Computed values

With HSE06, we obtain for the (100) surface of SrS3 [Aea2] (16.9 Å film) a surface energy σ of 0.3 J m-2.
With SevenNet-l3i5 (machine-learned potential), we obtain for Co21NiPt2 [Immm] a ΔEf of 0.0 eV per atom.
Calculations on NaAgAl2Se4 [I-4] with LDA yield a vt (polycrystal) of 1.600 km s⁻¹ and a Debye temperature from elastic constants of 186.0 K.
Calculations on the (010) surface of Al2BAs3 [Imm2] (11.4 Å film) with LDA yield an ionization energy of 4.8 eV.
With PBEsol, we obtain for a Ge substitutional on P (GeP) (6-fold site) in SrHfP2 [R3m] (substitution level 1/14) an electronic density of states near the Fermi level (within about 0.4 eV) of 0.262 states/eV per atom.
With HSE06, we obtain for the (100) Ni6SnTe2 surface [I4mm] (3.7 Å thin film) a computed E_gap of 0.0 eV.
Calculations on a neutral native Y interstitial (Y_i) in Y4SbAsSe2 [P2/m] (32-atom supercell) with PBEsol yield an electronic density of states near the Fermi level (within about 0.4 eV) of 0.419 states/eV per atom.
Calculations on SiGe3C4 [Amm2] with PBEsol yield a CBM effective mass of 0.34 m₀.
With LDA, we obtain for the (10-10) Sc2InN surface [P63/mmc] (8.4 Å thin film) a work function φ of 3.1 eV.
Calculations on cubic perovskite BaNbO3 [Pm-3m] with PBEsol+DMFT yield a maximum dynamically screened moment of a d shell in the paramagnetic state of 0.194 Bohr magnetons and a largest instantaneous d-shell magnetic moment of 1.485 Bohr magnetons.
With r²SCAN, we obtain for the (10-10) BaCaF2 surface [R-3m] (7.5 Å thin film) a surface energy σ of 0.5 J m-2.
With HSE06, we obtain for the (001) Na2Li2IrO4 surface [C2/m] (12.0 Å thin film) (remark: doubtful: a missing or small moment may come from starting with too little spin, or none) a computed E_gap of 0.0 eV.
Calculations on a Bi substitutional on Sb (BiSb) in Al2AsSb [R-3m] (substitution level 1/13) with PBEsol yield a substitution energy of 0.3 eV.
Calculations on Mg2CdZnSe4 [P3m1] with mBEEF (remark: doubtful: it includes the strain energy of another functional's geometry) yield a ΔEf of -1.0 eV per atom.
Calculations on Ti substituting for Nb (site 3 of 4) in Ta3Nb5P8 [Amm2] (1 in 10) with LDA (remark: doubtful: it includes the strain energy of another functional's geometry) yield a substitution energy of -0.1 eV.
With PBEsol, we obtain for FeCo4Ni8 [C2/m] a min. optical phonon freq. at Γ (imag. as negative) of 104.0 cm^-1.
Calculations on neutral interstitial H (H_i) in VNbO4 [Pmma] (24-atom supercell) with HSE06 (remark: doubtful: the result may owe much to the strain of another method's geometry) yield an electronic density of states near the Fermi level (within about 0.4 eV) of 0.117 states/eV per atom, a spin polarization near the Fermi level of 44.82 %, a net μ_spin per cell of 6.447 Bohr magnetons and a largest on-site spin moment of 1.339 Bohr magnetons.
With HSE06, we obtain for Cr3MnO8 [Cm] a ΔEf of -1.7 eV per atom.
With PET-MAD-S 1.6 (machine-learned potential), we obtain for Au4Pd3 [Immm] a Hill shear modulus of 35.67 GPa, a Young's modulus (Voigt–Reuss–Hill average) of 98.30 GPa, an ω_max(Γ) of the simulation cell of 171.6 cm^-1, a Poisson's ratio (Voigt–Reuss–Hill average) of 0.378, a longitudinal sound velocity vl (polycrystalline) of 3.382 km s⁻¹ and a vt (polycrystal) of 1.498 km s⁻¹.
Calculations on a neutral In-site vacancy (VIn) (11-fold site) in ZrIrIn5 [P4/mmm] (28-atom supercell) with r²SCAN yield an electronic density of states near the Fermi level (within about 0.4 eV) of 0.366 states/eV per atom.
Calculations on the (010) surface of ScTiN [Pnma] (9.4 Å film) with MS-PBEl yield an electronic density of states near the Fermi level (within about 0.2 eV) of 0.803 states/eV per atom.
With PBEsol, we obtain for a Sc substitutional on Ti (ScTi) (site 1 of 3) in Ti5Ge [C2/m] (substitution level 1/30) an electronic density of states near the Fermi level (within about 0.4 eV) of 1.255 states/eV per atom.
With HSE12s, we obtain for the (110) aluminium nitride surface [P42/mnm] (5.6 Å thin film) a computed E_gap of 3.1 eV. Experimentally, bulk AlN (P63mc) has a band gap of 6.28 eV.
With PBEsol, we obtain for RhNi3 [I4/mmm] a C12 of 195.7 GPa, a C13 of 189.5 GPa, a C33 of 335.0 GPa, a C44 of 150.7 GPa, a largest on-site spin moment of 0.714 Bohr magnetons and a Poisson's ratio (Voigt–Reuss–Hill average) of 0.299.
With WC, we obtain for the (001) PdNi surface [C2/m] (17.3 Å thin film) (remark: doubtful: it includes the strain energy of another functional's geometry) a surface energy σ of 2.2 J m-2.
Calculations on the (0001) hcp cobalt metal surface [P63/mmc] (17.9 Å thin film) with LDA yield a work function φ of 5.4 eV. Experimentally, the (0001) surface of Co (P63/mmc) has a work function of 5.2 eV (single crystal, (0001) face, angle-resolved photoemission).
Calculations on Pt substituting for Nb (11-fold site) in Nb5Si3 [Fmmm] (1 in 20) with PBEsol yield an electronic density of states near the Fermi level (within about 0.4 eV) of 0.441 states/eV per atom.
With r²SCAN-L, we obtain for an As substitutional on Al (AsAl) (11-fold site) in δ-Pd2Al3 (substitution level 1/27) (remark: doubtful: it includes the strain energy of another functional's geometry) a substitution energy of 1.3 eV.
With vdW-DF3-opt2, we obtain for the (100) scandium nickel borocarbide surface [I4/mmm] (6.7 Å thin film) (remark: doubtful: it includes the strain energy of another functional's geometry) a surface energy σ of 2.6 J m-2.
With mBEEF, we obtain for a Pt substitutional on Ag (PtAg) in delafossite silver aluminium oxide [R-3m] (substitution level 1/7) a computed largest energy gap near the Fermi level of 1.328 eV and a computed highest occupied to lowest unoccupied eigenvalue gap of 0.000 eV. In the lab, undoped AgAlO2 (R-3m) shows an optical gap of 3.6 eV (powder, diffuse reflectance).
Calculations on a Ga substitutional on Si (GaSi) (next to 6 Co, 1 Fe and 6 Si) in FeCo3Si4 [R3] (substitution level 1/16) with HSE06 yield an electronic density of states near the Fermi level (within about 0.4 eV) of 0.122 states/eV per atom, a spin polarization near the Fermi level of 96.74 %, a net μ_spin per cell of 11 Bohr magnetons and a largest on-site spin moment of 0.953 Bohr magnetons.
Calculations on the (001) rock salt indium(II) selenide surface [Fm-3m] (11.6 Å thin film) with HSE06 yield an electronic density of states near the Fermi level (within about 0.2 eV) of 0.360 states/eV per atom.